DFT results

Crystal & Symmetry & Case & expt. & Theory & Mean atomic volume [A^3/atom] \\
\hline
CHfNTa & R3m & - & - & PET-OMAD-S (machine-learned potential) & 11.2 \\
rock-salt tin(II) selenide & Fm$\bar{3}$m & - & volume 27.27 Å³/atom (diffraction) & PBEsol & 26.1 \\
Ca$_2$In & I4/mmm & - & Ca2In (Pnma): volume 32.53 Å³/atom (diffraction) & optB88-vdW & 33.0 \\
AuGaSn & F$\bar{4}$3m & - & - & PBEsol & 21.8 \\
La$_3$OSn & Pm$\bar{3}$m & - & - & SevenNet-l3i5 (machine-learned potential) & 26.0 \\
manganese aluminum (MnAl) & Pm$\bar{3}$m & - & - & SevenNet-l3i5 (machine-learned potential) & 12.8 \\
Al$_7$Nb & P2/m & - & - & PET-OMAD-S (machine-learned potential) & 16.1 \\
CSn$_{11}$ & P3m1 & - & - & optPBE-vdW & 33.7 \\
Cl$_2$LiTl & Cmcm & -3% biaxial strain in the (010) plane & - & r²SCAN & 24.9 \\
ordered Lu$_2$Te$_{1.5}$S$_{1.5}$ & Pm & - & - & HSE06 & 29.4 \\
NiAs-type IrSn & P6$_3$/mmc & +1% biaxial strain in the (11-20) plane & unstrained IrSn (P63/mmc): volume 19.05 Å³/atom (diffraction) & SOGGA & 19.1 \\
Ag$_3$As$_2$FrRb$_2$ & R$\bar{3}$m & - & - & rMS-RPBEl & 33.5 \\
B$_7$N$_5$P$_2$ & I$\bar{4}$m2 & at 10 GPa & - & PBEsol & 7.1 \\
FeNaS$_3$ & R$\bar{3}$ & +1% biaxial strain in the (0001) plane & - & HSE06 & 19.3 \\
C$_2$ClNO & P$\bar{1}$ & - & - & SCAN+rVV10 & 16.3 \\
Al$_2$As$_3$In$_5$P$_4$ & R3m & +2.4% biaxial strain in the (0001) plane & - & GFN1-xTB (tight binding) & 25.7 \\